{"formula": "Ni", "sg": "Fm-3m", "xc": "GGA-PBEsol", "density of states within about 0.2 eV of the Fermi energy [states/eV per atom]": 1.627, "average electron speed at the Fermi level [10⁵ m/s]": 2.962, "spin polarisation of the electronic states near the Fermi level [%]": -79.63, "shear modulus (VRH average) [GPa]": 109.8, "Young's modulus (Voigt–Reuss–Hill average) [GPa]": 284.1, "elastic constant C11 [GPa]": 320.9, "measured": "shear modulus 76 GPa (typical value), Young's modulus 210 GPa (approximate), C11 248.1 GPa (fcc, 298 K)"}
{"formula": "BiSb", "sg": "P4/mmm", "case": "started as P4/mmm", "xc": "WC", "density of states within about 0.2 eV of the Fermi energy [states/eV per atom]": 0.579}
{"formula": "TiO2 (titania)", "sg": "P3221, #154", "xc": "PW91", "volume [Å³ per atom]": 20.0, "measured": "TiO2 (P42/mnm): volume 10.39 Å³/atom (diffraction)"}
{"formula": "Sb2S3 (antimony sulfide)", "sg": "C2/m, #12", "xc": "PBE+rVV10L", "calculated Eg (direct) [eV]": 0.841, "measured": "Sb2S3 (Pnma): smallest direct gap 1.72 eV (single crystal, direct, optical absorption)"}
{"formula": "AlBNAs", "sg": "P-6m2, #187", "xc": "PET-MAD-S 1.6+D3(BJ) (machine-learned potential)", "ΔHf [eV per atom]": -0.35}
{"formula": "Zr3GeO8", "sg": "Pmmm, #47", "case": "ε_[010] = +3%, uniaxial", "xc": "LAK", "me* [m0]": 0.37}
{"formula": "PbWS2Se2", "sg": "P2/m, #10", "case": "lattice fixed to that of SnWS2Se2", "xc": "GGA-PBEsol", "calculated bandgap energy [eV]": 0.00}
{"formula": "GeSi5N8", "sg": "Pm, #6", "case": "+3% biaxial strain in (001), no Poisson relaxation", "xc": "PBE+D3(BJ)", "calculated bandgap energy [eV]": 3.50}
{"formula": "Cu2O", "sg": "Pn-3m", "case": "+1.5% uniaxial strain along [001]", "xc": "GGA-PBE", "energy relative to the unstrained structure [meV per atom]": 0.178, "uniaxial tensile stress (negative in compression) [GPa]": 0.373}
{"formula": "Si2As3PO14", "sg": "P1", "case": "+1% biaxial strain in the (001) plane", "xc": "PET-OMAD-S (machine-learned potential)", "volume [Å³ per atom]": 10.7}
{"formula": "CdZnS2", "sg": "P3m1", "case": "+3% biaxial strain in the (0001) plane", "xc": "GGA-PBE", "unit cell dimension a [Å]": 4.129, "c [Å]": 12.99, "ρ [g/cm^3]": 4.190, "average nearest-neighbor distance ⟨dNN⟩ [Å]": 2.445, "smallest first-neighbour distance of sulfur [Å]": 2.355, "maximum first-shell S–neighbour separation r_max [Å]": 2.567}
{"formula": "Hg5Se4Te", "sg": "I-4m2, #119", "xc": "Stillinger-Weber (force field)", "volume [Å³ per atom]": 29.2}